At the r²SCAN level, Al6P5As in P-4m2 (remark: without LO-TO splitting) shows a highest Γ-point phonon frequency of 484 cm^-1.
At the PET-OMat-S (machine-learned potential) level, CdPb4STe4 in R3m ([11-20], [1-100] shear strain component = +2.4%) (remark: without LO-TO splitting) shows a highest Γ-point phonon frequency of 186 cm^-1.
At the r²SCAN level, Ga4SrO7 in C2/c (uniaxial strain ∥ [001]: -0.8%) (remark: without LO-TO splitting) shows a highest Γ-point phonon frequency of 829 cm^-1.
According to r²SCAN, magnesium orthogermanate (Mg2GeO4) in Imma (under an applied pressure of 4 GPa) (remark: without LO-TO splitting) has a highest Γ-point phonon frequency of 820 cm^-1. As measured, Mg2GeO4 (Fd-3m) at ambient pressure has a highest zone-centre phonon of 777 cm⁻¹ (powder, Raman).
According to PBEsol, PdRb2F5 in P4/mmm (remark: without LO-TO splitting) has a highest Γ-point phonon frequency of 535 cm^-1.
At the PET-OMat-S+D3(BJ) (machine-learned potential) level, LuMgNS in P4/mmm (remark: without LO-TO splitting) shows a highest Γ-point phonon frequency of 419 cm^-1.
According to PBEsol, strontium carbonate (SrCO3) in R3m (uniaxial strain ∥ [0001]: +0.75%) (remark: without LO-TO splitting) has a highest Γ-point phonon frequency of 1429 cm^-1. Experimentally, unstrained SrCO3 (Pnma) has a highest zone-centre phonon of 1546 cm⁻¹ (298 K, Raman spectroscopy).
According to PET-OMat-S (machine-learned potential), MnP-type platinum monogermanide in Pnma (-1.5% equibiaxial strain in (001)) (remark: without LO-TO splitting) has a highest Γ-point phonon frequency of 243 cm^-1.
According to r²SCAN, Hg3MgS4 in P3m1 ([1-100], [0001] shear strain component = +2.25%) (remark: without LO-TO splitting) has a highest Γ-point phonon frequency of 347 cm^-1.
At the PET-OMat-S (machine-learned potential) level, PtZr2Si2 in P4/mbm (remark: without LO-TO splitting) shows a highest Γ-point phonon frequency of 442 cm^-1.
At the PBEsol level, HgCd3Te4 in R3m (remark: without LO-TO splitting) shows a highest Γ-point phonon frequency of 155 cm^-1.
At the PET-OMat-S (machine-learned potential) level, AuAgBa2P2 in P-6m2 (remark: without LO-TO splitting) shows a highest Γ-point phonon frequency of 203 cm^-1.
According to GFN1-xTB (tight binding), Al3GaAs2PSb in Pm ((001)-plane biaxial strain: +1%, cell clamped out of plane) (remark: without LO-TO splitting) has a highest Γ-point phonon frequency of 393 cm^-1.
At the r²SCAN level, GaAl3P2As2 in Pmm2 (remark: without LO-TO splitting) shows a highest Γ-point phonon frequency of 448 cm^-1.
At the PET-OMat-S+D3(BJ) (machine-learned potential) level, Mo2WS4Te2 in Cm (uniaxial strain ∥ [010]: +2%) (remark: without LO-TO splitting) shows a highest Γ-point phonon frequency of 428 cm^-1.
According to r²SCAN, MgAs2 in I4_122 ([110], [001] shear strain component = +3.6%) (remark: without LO-TO splitting) has a highest Γ-point phonon frequency of 294 cm^-1.
According to r²SCAN, SrBa2SO6 in Fm-3m (remark: without LO-TO splitting) has a highest Γ-point phonon frequency of 746 cm^-1.
At the LDA level, 2H-tungsten diselenide ([1-100], [11-20] shear strain component = +6.75%) (remark: without LO-TO splitting) shows a highest Γ-point phonon frequency of 309 cm^-1. Measurements on unstrained WSe2 (P63/mmc) find a highest zone-centre phonon of 310 cm⁻¹ (resonant Raman scattering).
At the PET-OMat-S (machine-learned potential) level, Sc6CuP2 in P-62m (remark: without LO-TO splitting) shows a highest Γ-point phonon frequency of 285 cm^-1.
At the PET-MAD-S 1.6 (machine-learned potential) level, RbCs3S2 in P-4m2 (remark: without LO-TO splitting) shows a highest Γ-point phonon frequency of 180 cm^-1.
At the PBEsol level, HfLaNaO4 in P4/nmm (in the unit cell of NaLaTiO4) (remark: without LO-TO splitting) shows a highest Γ-point phonon frequency of 870 cm^-1.
According to r²SCAN, Ga5PAs3Sb in R3m (remark: without LO-TO splitting) has a highest Γ-point phonon frequency of 360 cm^-1.
At the PBEsol level, Sn2Ni in R-3m (in the unit cell of AuSn2) (remark: without LO-TO splitting) shows a highest Γ-point phonon frequency of 93 cm^-1.
According to MACE-MPA-0 (machine-learned potential), SrNiGe in P4/nmm (remark: without LO-TO splitting) has a highest Γ-point phonon frequency of 195 cm^-1.
At the PBEsol level, ScK2SbTe3S in Pm (uniaxial strain ∥ [001]: +2.4%) (remark: without LO-TO splitting) shows a highest Γ-point phonon frequency of 244 cm^-1.
At the PBEsol level, InNbTa in I4mm (remark: without LO-TO splitting) shows a highest Γ-point phonon frequency of 200 cm^-1.
At the PBEsol level, Zr4CN3 in Amm2 (remark: without LO-TO splitting) shows a highest Γ-point phonon frequency of 619 cm^-1.
At the PET-MAD-S 1.6+D3(BJ) (machine-learned potential) level, K2SeI4 in I4/mmm (remark: without LO-TO splitting) shows a highest Γ-point phonon frequency of 147 cm^-1.
At the MACE-MPA-0 (machine-learned potential) level, Ni2PtTa in I4/mmm (remark: without LO-TO splitting) shows a highest Γ-point phonon frequency of 191 cm^-1.
At the LDA level, wurtzite CdTe in P63mc (+1% uniaxial strain along [0001]) (remark: without LO-TO splitting) shows a highest Γ-point phonon frequency of 153 cm^-1. When unstrained CdTe (F-43m) is measured, the highest zone-centre phonon is 141 cm⁻¹ (Raman scattering).
At the r²SCAN level, NbW in Cmmm (remark: without LO-TO splitting) shows a highest Γ-point phonon frequency of 231 cm^-1.
At the r²SCAN level, Sn4PtIr in P4/mmm (-0.8% equibiaxial strain in (001)) (remark: without LO-TO splitting) shows a highest Γ-point phonon frequency of 185 cm^-1.